Simulation summary

Compound; Space group; Case; Theory; Calculated band gap [eV]; experiment
silver tin telluride Ag₂SnTe₃; Cmc2₁, no. 36; -; r2SCANh; 0.68; Ag2SnTe3 (phase not stated): band gap 0.08 eV (electrical)
Hf-Pd-Cu-Sn compound HfPdCuSn; F4̄3m, no. 216; -; HSE12s; 0.00; -
BiSb3Ge2O10; P1; -; hybrid DFT (HSE06); 3.84; -
InLiRbCsH₆; P3m1, no. 156; (0001)-plane biaxial strain: -1.6%; hybrid DFT (HSE06); 2.67; -
In₄PAsSb₂; Pmm2, no. 25; external pressure of 6 GPa; hybrid DFT (HSE06); 0.81; -
Ti₂N₂S; I4/mmm, no. 139; -; LC-ωPBE; 6.04; -
strontium rhodium phosphide SrRhP; P6̄m2, no. 187; -; LAK; 0.00; -
Mg₄GeTe₃S₂; Cm, no. 8; at the lattice parameters of Mg₄GeSe₃S₂; DFT (LDA); 0.36; -
rubidium cadmium phosphide RbCdP; P4/nmm, no. 129; at the lattice parameters of KCdP; LDA (VWN); 0.41; -
InAlPAs; P3m1; at 2 GPa; hybrid DFT (HSE06); 2.16; -
mercury telluride; F4̄3m, no. 216; ε_[110] = -1%, uniaxial; PBEsol+D3(BJ); 0.00; unstrained HgTe (F-43m): band gap 0 eV (a semimetal, at an unstated temperature)
strontium peroxide; Pna2₁, no. 33; -; AM05; 3.36; -
Mg₅S₂SeTe₂; Cm, no. 8; -; hybrid DFT (HSE06); 2.84; -
Nb-Rh compound Nb₅Rh; P2/m, no. 10; -; HISS; 0.00; -
scheelite-type scandium vanadate; I4₁/a, no. 88; +1.5% biaxial strain in (001), no Poisson relaxation; DD-r2SCANH; 4.36; unstrained ScVO4 (I41/amd): optical gap 3.49 eV (77 K, lowest band of the luminescence excitation spectrum)
BaAl2TiO6; R-3; -; vdW-DF-C09; 3.35; -
PdTe2; P-3m1; -; WC; 0.00; band gap 0 eV (a metal, no gap)
L12-ordered CuAu₃; -; ε_[111] = -1.5%, uniaxial; hybrid DFT (HSE06); 0.00; unstrained CuAu3 (ordered L1_2, Pm-3m): band gap 0 eV (metallic, no gap)
rock salt barium telluride; -; (110)-plane biaxial strain: -1.5%; GW (G0W0 from PBE); 2.42; -
InNaRbKF₆; F4̄3m, no. 216; -; hybrid DFT (HSE06); 7.66; -
InAl4P5; R3m; -; rev-vdW-DF2; 1.13; -
rock salt tantalum carbide; -; (110)-plane biaxial strain: -1%; hybrid DFT (HSE06); 0.00; -
Ba₂SSe; P4/mmm, no. 123; -; SCAN0; 3.86; -
PbSiO4; C2221; on the lattice of SnSiO4; DFT-PBEsol; 1.49; -